Calculated properties

Compound & Symmetry & System & Method & Result & expt. \\
\hline
CrBO₃ & R3̄c, rhombohedral & - & HSE & total magnetic moment per atom 0.00 μB per atom & - \\
Ce₂Mn₂Fe₁₅ intermetallic & R3̄m, rhombohedral & - & r²SCAN & calculated band gap E_g 0.00 eV & - \\
BaMn₂P₂ (barium manganese phosphide) & I4/mmm, tetragonal & - & r²SCAN & calculated band gap E_g 0.46 eV & - \\
NaIrPtB₂ (sodium iridium platinum boride) & Fdd2, orthorhombic & - & GGA-PBE & ρ 9.81 g cm⁻³; energy relative to the most stable decomposition products -63 meV per atom; E_coh 5.65 eV/atom; electronic density of states at the Fermi level N(E_F) 0.07 per eV per atom & - \\
CuCd₂Mn₃O₈ (copper cadmium manganese oxide) & P1̄, triclinic & - & r²SCAN & calculated lowest direct bandgap 1.16 eV & - \\
V₂OBr₄ & C2/c, monoclinic & - & r²SCAN+U+rVV10 & mean atomic volume 24.1 Å³ per atom & - \\
filled skutterudite NdFe₄P₁₂ & - & - & r²SCAN & incompressibility 165 GPa & - \\
chalcopyrite AgInTe₂ & - & compare: elements & GGA-PBEsol & GGA-PBEsol atomic volume 32.99 Å³ per atom; PBEsol formation enthalpy ΔH_f at 0 K -0.221 eV/atom & volume = 33.02 Å³/atom (diffraction), formation enthalpy = -0.298 eV per atom (at 298 K, by electromotive force measurements) \\